Calculated properties

1. Al2AsSb (P4/mmm), at p = 2 GPa: DFT (LDA) atomic volume 19.8 Å³ per atom
2. ZrTiSi2 (P2_1/m): PET-OMat-S (machine-learned potential) atomic volume 16.4 Å³ per atom
3. NbWGeSi3 (Cm): DFT (PBEsol) atomic volume 14.3 Å³ per atom
4. Sb2Te3 (R-3m), at p = 4.5 GPa: optB88-vdW atomic volume 30.4 Å³ per atom [lab value: Sb2Te3 (R-3m) at ambient pressure: volume = 31.97 Å³/atom (302 K, diffraction)]